Calculated properties

tetragonal NbTa2 (space group P4/nmm) by DFT (LDA) -> density of states within about 0.2 eV of the Fermi level 1.369 states/eV per atom
monoclinic Cd2P3SbSn2 (space group C2) by MGGAC -> hole mass (harmonic mean over directions) 0.218 m_e
trigonal AgAs2LaZn (space group P3m1) by DFT-r2SCAN (remark: without LO-TO splitting) -> top optical phonon 187 cm-1
monoclinic O2Te (space group C2) by PET-OMat-S (machine-learned potential) -> volume 17 Å³/atom; vs observed: O2Te (P41212): volume = 14.70 Å³/atom (diffraction)
tetragonal AgInMnZn (space group P4mm), -2.25% uniaxial strain along [110], other dimensions held by PET-OMat-S (machine-learned potential) (remark: doubtful: it relaxed to a cell whose proportions differ from the given one's by over 8%; without LO-TO splitting) -> top optical phonon 210 cm-1
tetragonal Al2As3Ga4P3 (space group P-4m2), +3% uniaxial strain along [100] by DFT-r2SCAN -> volume 22 Å³/atom
monoclinic O4TiZr (space group C2), -1.5% biaxial strain in the (001) plane by rigid-ion Morse (force field) (remark: doubtful) -> energy relative to the unstrained cell 7.642 meV/atom, mean in-plane stress, positive in tension -6.329 GPa
tetragonal AsIn4P2Sb (space group I-42m) by PET-OMAD-S (machine-learned potential) (remark: without LO-TO splitting) -> top optical phonon 297 cm-1
orthorhombic AlAu2Zr (space group Immm) by r2SCAN-L -> density of states within about 0.4 eV of the Fermi level 0.343 states/eV per atom
trigonal CrGa2S4 (space group P-3m1), +1.5% biaxial strain in the (0001) plane by DFT (LDA) -> calculated band gap 0.0 eV
rhombohedral PbSSeSn (space group R3m), -1% biaxial strain in the (0001) plane by DFT-PBEsol -> volume 26 Å³/atom
tetragonal AgBaCd2Si (space group I4mm) by DFT-PBEsol -> density of states within about 0.2 eV of the Fermi level 0.366 states/eV per atom, shear modulus (Hill average) 29.53 GPa, Young's modulus (Hill average) 76.00 GPa, elastic constant C11 103.8 GPa, elastic constant C12 23.15 GPa, elastic constant C13 46.90 GPa